First-principles data

Q: What does HSE06@PBE give for a zinc-blende cadmium telluride(110) slab (F-43m, cubic) (11.5 Å thick film)?
A: The E_vac − E_VBM is 5.63 eV.
As measured, the (110) surface of CdTe (F-43m) has an ionisation energy of 5.78 eV ((110) face).

Q: What does HSE06 give for a PdSeS(010) slab (P2₁/c, monoclinic) (8.5 Å thick film)?
A: The E_vac − E_VBM is 5.28 eV.

Task: estimate the PBE+D3(BJ) result for an InAl₂P₃(010) slab (Imm2, orthorhombic) (5.9 Å thick film).
Answer: E_vac − E_VBM 5.63 eV

Q: What does r2SCAN give for an ordered In₀.₆Ga₀.₂Al₀.₂P(11-20) slab (R3m, rhombohedral) (4.0 Å thick film)?
A: The E_vac − E_VBM is 5.83 eV.

Q: What does PBE+D3(BJ) give for the (11-20) surface of In2NP (P3m1) (7.6 Å film)?
A: The E_vac − E_VBM is 5.24 eV.

Task: estimate the r2SCAN+D3(BJ)-ATM result for an orthorhombic lanthanum scandate(001) slab (Pnma, orthorhombic) (5.6 Å thick film).
Answer: E_vac − E_VBM 5.78 eV

Task: estimate the HSE06@PBE result for a sheet of WMoSe4 (Pmma) (2 layers).
Answer: E_vac − E_VBM 5.16 eV

Q: What does PBE give for a WHfO₄(100) slab (Pmn2₁, orthorhombic) (4.6 Å thick film)?
A: The E_vac − E_VBM is 2.74 eV.

Q: What does PBE0@PBE give for a sheet of Sb2S3?
A: The E_vac − E_VBM is 6.54 eV.

Q: What does PBEsol give for the (100) surface of Ba2SnPbO6 (I4/m) (8.9 Å film)?
A: The E_vac − E_VBM is 5.93 eV.

Task: estimate the HSE06@PBE result for the (100) surface of Pb5S4Se (C2/m) (6.2 Å film).
Answer: E_vac − E_VBM 5.15 eV

Q: What does r2SCAN+rVV10 give for a sheet of SnBiSbS4 (R3m) (1 layer) (remark: doubtful)?
A: The E_vac − E_VBM is 6.07 eV.

Task: estimate the r2SCAN result for an ordered Ba₀.₅Sr₀.₅F₂(100) slab (P4/nmm, tetragonal) (4.2 Å thick film).
Answer: E_vac − E_VBM 7.24 eV

Q: What does LDA give for an ordered Ga₀.₅Al₀.₅Sb(010) slab (Cm, monoclinic) (6.6 Å thick film)?
A: The E_vac − E_VBM is 4.85 eV.

Task: estimate the HSE06@PBE result for an ordered Si₀.₅Ge₀.₅(10-10) slab (R-3m, rhombohedral) (4.6 Å slab, dangling bonds saturated with H).
Answer: E_vac − E_VBM 5.52 eV

Task: estimate the HSE06 result for a PbSnTe₂(110) slab (P4/mmm, tetragonal) (9.6 Å thick film).
Answer: E_vac − E_VBM 4.42 eV

Q: What does SCAN give for a sheet of BiSbSe2Te (R3m) (3 layers)?
A: The E_vac − E_VBM is 5.42 eV.

Q: What does PBEsol give for the (111) surface plane of cuprite (cuprous oxide) (12.4 Å thick film)?
A: The E_vac − E_VBM is 4.85 eV.
Measurements on it find an ionisation energy of 5.54 eV (cuprite, simple cubic, (111) face, 300 K, photoemission with 6 eV laser light).

Task: estimate the HSE06 result for the (11-20) surface of InGaPAs (R3m) (4.1 Å film).
Answer: E_vac − E_VBM 5.80 eV

Q: What does HSE06@PBE give for a SrZnNF(100) slab (P4/nmm, tetragonal) (7.3 Å thick film)?
A: The E_vac − E_VBM is 5.42 eV.

Q: What does PBE give for a GaAl₂P₃(11-20) slab (P3m1, trigonal) (5.8 Å thick film)?
A: The E_vac − E_VBM is 5.58 eV.

Task: estimate the HSE06@PBE result for a two-dimensional structure of bismuth telluride (R-3m, rhombohedral) (1 layer thick).
Answer: E_vac − E_VBM 5.61 eV
In the lab, Bi2Te3 (R-3m) shows an ionisation energy of 5.3 eV (photoemission threshold).

Task: estimate the PBE0@PBE result for a two-dimensional structure of ordered Hf₀.₂₅Zr₀.₇₅Se₂ (P-3m1, trigonal) (2L).
Answer: E_vac − E_VBM 6.30 eV

Q: What does PBE+D3(BJ) give for an ordered Ga₀.₅Al₀.₅P(11-20) slab (R3m, rhombohedral) (7.8 Å thick film)?
A: The E_vac − E_VBM is 5.61 eV.